First-principles data

formula, symmetry, functional, longitudinal speed of sound in a polycrystal [km/s], transverse speed of sound in a polycrystal [km/s], elastic Debye temperature [K], measured
Fe10Si, C2/m, DFT (PBEsol), 6.603, 3.549, 534.1, -
RuAl12, Im-3, PET-OMat-S (machine-learned potential), 6.852, 3.867, 504.5, -
MnRhP, Pnma, DFT (PBEsol), 6.206, 3.153, 450.8, -
tetragonal CuPd2Fe, I4/mmm, DFT (PBEsol), 5.280, 2.682, 379.0, -
tetragonal Ni3Ir, P4/mmm, DFT (PBEsol), 5.580, 2.983, 440.6, -
cubic AlCoIrMg, F-43m, PET-OMat-S (machine-learned potential), 5.366, 3.022, 420.4, -
cubic SRO, Pm-3m, PET-OMat-S (machine-learned potential), 6.064, 3.107, 446.3, "SrRuO3 (Pnma): longitudinal speed of sound 6.312 km/s (polycrystal, 295 K, experimental column of Table IV), transverse speed of sound 3.083 km/s (polycrystal, 295 K, experimental column of Table IV), Debye temperature 448 K (polycrystal, from elastic constants, speeds of sound)"
HfZrSi4, P-1, DFT (PBEsol), 6.449, 3.940, 513.2, -
monoclinic Al4YLaCa2Si4, C2/m, DFT (PBEsol), 6.326, 3.848, 456.9, -
Si3GeC4, Amm2, DFT (r2SCAN), 10.33, 6.327, 930.2, -
tetragonal PbMg4Ba4Ge3, I4mm, DFT (PBEsol), 3.563, 2.121, 227.1, -
monoclinic AgPd8Fe2, C2/m, DFT (PBEsol), 4.924, 2.409, 331.5, -